PBEsol predicts that GaNiCo₈Ti₂ [#156] has an atomic volume of 11.5 Å³/atom.
PET-OMat-S (machine-learned potential) predicts that C14 Co₂Ta (+1.2% biaxial strain parallel to (101̄0)) has an atomic volume of 12.8 Å³/atom. In experiments on unstrained Co2Ta (Fd-3m), the volume is 12.59 Å³/atom (diffraction).
PBEsol gives Ti₅Ge₃O [#193] an atomic volume of 13.9 Å³/atom.
r2SCAN gives CrNaF₆ [#225] an atomic volume of 16.2 Å³/atom.
SevenNet-l3i5 (machine-learned potential) gives CdNa₂Br₄ [#65] (uniaxial strain ε = -1.5% along [001]) an atomic volume of 30.7 Å³/atom.
LDA gives Sc₂SeTe₂ [#166] an atomic volume of 25.0 Å³/atom.
SevenNet-0 (machine-learned potential) gives Cu₂HPSe₄ [#1] an atomic volume of 20.0 Å³/atom.
vdW-DF2 gives C₇H₃F₂As [#11] (external pressure of 2 GPa) an atomic volume of 12.1 Å³/atom.
MACE-MPA-0 (machine-learned potential) predicts that Ti₃O [#155] has an atomic volume of 13.6 Å³/atom. Experiment gives Ti3O (P-31c) a volume of 13.72 Å³/atom (diffraction).
r²SCAN+rVV10 predicts that SrYFe2O5 [P4/mmm] has an atomic volume of 12.1 Å³/atom.
r²SCAN+D3(BJ) gives Ru₈V [#139] an atomic volume of 13.4 Å³/atom.
PBEsol gives In2AlGaP2As2 [Cmm2] an atomic volume of 24.0 Å³/atom.
PET-OMat-S (machine-learned potential) gives ScB3N4 [Amm2] (Imm2 order) an atomic volume of 8.2 Å³/atom.
rev-vdW-DF2 gives SnSi₂C₂ [#160] an atomic volume of 14.7 Å³/atom.
HSE06 predicts that NaTlAu2I4 [I222] has an atomic volume of 39.9 Å³/atom.
vdW-DF-cx gives chalcopyrite-type CuPN₂ (+0.8% biaxial strain parallel to (100)) an atomic volume of 9.8 Å³/atom.
r2SCAN gives Ni₄CoY₂Si₃ [#115] an atomic volume of 14.7 Å³/atom.
PBEsol predicts that wurtzite MgTe [P63mc] has an atomic volume of 33.4 Å³/atom. Measurements on MgTe (P63mc) find a volume of 33.00 Å³/atom (diffraction).
HSE06 gives ZnAg₄Sc₅ [#123] an atomic volume of 20.0 Å³/atom.
mBEEF gives Pt3HgIn2 [P4/mmm] an atomic volume of 17.3 Å³/atom.
LDA gives CoIr₂Zr [#123] (-3.6% biaxial strain parallel to (100)) an atomic volume of 13.6 Å³/atom.
PBEsol gives ordered Mg₀.₂Zn₀.₈S₀.₂Se₀.₈ [#160] an atomic volume of 22.4 Å³/atom.
PBEsol gives ordered Sc₃Ga₀.₅Al₀.₅ [#187] an atomic volume of 20.6 Å³/atom.
EAM (force field) gives Cu₅Ni₃ [#99] (uniaxial strain ε = +2% along [110]) an atomic volume of 11.7 Å³/atom.
LDA gives C₂₈H₂₂O₂S₄ [#14] (external pressure of 1 GPa) (remark: doubtful: the cell isn't fully relaxed) an atomic volume of 9.3 Å³/atom. Measurements on C28H22O2S4 (P21/c) at ambient pressure find a volume of 10.96 Å³/atom (173 K, diffraction).
BEEF-vdW gives Zn₃Ni₄Fe [#123] (+2% biaxial strain parallel to (001)) an atomic volume of 12.2 Å³/atom.
PBEsol gives ordered MgSe₀.₅Te₀.₅ [#8] (ordered variant in Cm) an atomic volume of 29.6 Å³/atom.
PBEsol gives AlBiH₆ [#225] an atomic volume of 14.2 Å³/atom.
SevenNet-0 (machine-learned potential) gives Si5Ge3Sn2 [Cm] (-1.5% uniaxial strain along [001]) an atomic volume of 23.8 Å³/atom.
PBEsol predicts that Ta₄HfN₄ [#87] has an atomic volume of 11.5 Å³/atom.
r²SCAN+D3(BJ) gives C₆H₁₈Si₂S [#15] an atomic volume of 9.9 Å³/atom. Measurements on it find a volume of 10.43 Å³/atom (100 K, diffraction).
MACE-MPA-0 (machine-learned potential) gives CuAgPS₄ [#82] (+1.5% biaxial strain parallel to (001)) an atomic volume of 22.1 Å³/atom.